DFT results

Q: What does PET-OMAD-S (machine-learned potential) give for TiHf2C3 (Immm, orthorhombic)?
A: The shear modulus (Hill average) is 160.1 GPa, the Young's modulus (Hill average) is 389.9 GPa, the Poisson's ratio (Hill average) is 0.218, the longitudinal speed of sound in a polycrystal is 6.473 km/s, the transverse speed of sound in a polycrystal is 3.887 km/s and the elastic Debye temperature is 566.8 K.

Task: estimate the GFN1-xTB (tight binding) result for fcc iridium (Fm-3m, cubic) (+1.5% isotropic strain within the (001) plane).
Answer: energy relative to the unstrained cell 7.736 meV/atom and mean in-plane stress, positive in tension 5.147 GPa

Experimentally, unstrained Ta (Im-3m) has a plasma energy of 6.2 eV and a plasma energy of 7.2 eV (295 K, Drude fit).
Task: estimate the DFT (PBE) result for bcc tantalum (+0.5% isotropic strain within the (001) plane).
Answer: density of states within about 0.2 eV of the Fermi level 1.309 states/eV per atom, mean Fermi velocity 6.103 10⁵ m/s, Drude plasma energy (mean over directions) 9.032 eV, Drude plasma energy (in the basal plane) 8.992 eV, Drude plasma energy (along c) 9.111 eV and resistivity times mean free path, ρλ (mean over directions) 4.164 10⁻¹⁶ Ω m²

Measurements on AlAs (F-43m) at ambient pressure find a volume of 22.67 Å³/atom (diffraction).
Q: What does DFT (PBE) give for zinc-blende AlAs (F-43m) (at 1 GPa)?
A: The volume is 23.1 Å³/atom.